DFT-PBE gives monoclinic ordered NbW0.75Mo0.25 [#6] (ε_biax = -3% in the (001) plane) a volume of 16.5 Å³/atom. DFT-PBEsol predicts that tetragonal LaInN2 [#123] (at 3 GPa) has a volume of 15.4 Å³/atom. As measured, Ba2ZnWO6 (Fm-3m) has a volume of 13.37 Å³/atom (diffraction). DFT-PBEsol predicts that cubic Ba2ZnWO6 [#225] has a volume of 13.3 Å³/atom. DFT-r2SCAN predicts that rhombohedral ordered Cd0.5Zn0.5Te [#160] has a volume of 31.8 Å³/atom.